DFT results

Formula  Symmetry  Case  Functional  Remark  Result  experiment
Sc3Y2GaN6  P-6m2, #187  -  rev-vdW-DF2  -  conduction-band effective mass 0.52 m₀  -
CaZn2GaAl  F222, #22  -  HSE06 hybrid DFT  -  DOS within ~0.4 eV of EF 0.286 states/eV per atom  -
HfRh2Zn  Pmmm, #47  -  HSE06 hybrid DFT  -  bulk modulus B0 187 GPa  -
TiWCr2  Fm-3m  -  r2SCAN meta-GGA  -  ρ_calc 10.28 g/cm³; mean nearest-neighbour (NN) spacing 2.602 Å; unit-cell parameter a 6.009 Å; mean distance between the titanium site and the 8 closest atoms 2.602 Å  -
CrPb4  Im-3m  -  DFT (PBEsol)  not the ground state  bulk modulus B0 47 GPa  -
CaRhN  P42/mmc  -  PET-OMAD-S (machine-learned potential)  -  elastic stiffness c44 42.03 GPa; Poisson's ratio from the Hill-averaged bulk and shear moduli 0.290; longitudinal sound speed in the polycrystalline material 5.382 km s⁻¹; transverse acoustic velocity vT in polycrystalline form 2.927 km s⁻¹; Debye temperature (elastic) 390.5 K  -
Mg3Cd2Se5  I-4m2, #119  -  r2SCAN meta-GGA  -  lowest q = 0 optical phonon frequency ν_opt (minus sign if imaginary) 38.77 cm-1  -
TaAl  Immm, #71  -  MS2  -  DOS within ~0.2 eV of EF 0.652 states/eV per atom; mean carrier speed at the Fermi energy 4.834 10⁵ m/s  -
TiCo2Sn  I4/mmm, #139  -  r²SCAN+rVV10  -  DOS within ~0.4 eV of EF 0.249 states/eV per atom; spin polarization P close to the Fermi level 73.19 %; highest spin moment of any atom 1.243 Bohr magnetons  TiCo2Sn (Fm-3m): ordered moment = 1.03 μB (for Co, Moment per Co)
TiWN2  Pmm2, #25  -  RPA@r²SCAN  -  E_f -1.06 eV/atom  -
β-cristobalite-type GeO2  I-42d, #122  -  DD-RSH-CAM  -  calculated electronic band gap 8.41 eV  GeO2 (rutile, P42/mnm): band gap = 4.68 eV (10 K, optical absorption)
Cu2Al2SeS3  C2  +2% uniaxial strain along [010]  DFT-LDA  -  atomic volume 18.4 Å³/atom  -
Sn2Ge3C  P3m1, #156  under biaxial strain of +2.4% in the (10-10) plane, other dimensions fixed  MACE-MPA-0 (machine-learned potential)  -  strain energy Es 10.98 meV/atom; average in-plane stress (σxx + σyy)/2 (tensile > 0) 3.039 GPa  -
SrAg2Au  R3m, #160  -  r2SCAN meta-GGA  -  phonon resistivity ρph perpendicular to c at room temperature 11.08 uOhm cm; phonon-limited electrical resistivity ρc at room temperature 35.50 uOhm cm; λ 0.332; 300 K electron mean free path 12.87 nm  -
TaNbAs2O10  Amm2, #38  -  r2SCAN meta-GGA  -  hole effective mass (harmonic mean over directions) 1.774 m₀  -
B4N3As  P3m1  +1.2% biaxial strain in the (0001) plane  DFT (PBEsol)  -  phonon resistivity ρph perpendicular to c at room temperature 50.30 uOhm cm; phonon-limited electrical resistivity ρc at room temperature 218.8 uOhm cm; λ 0.862; 300 K electron mean free path 3.378 nm  -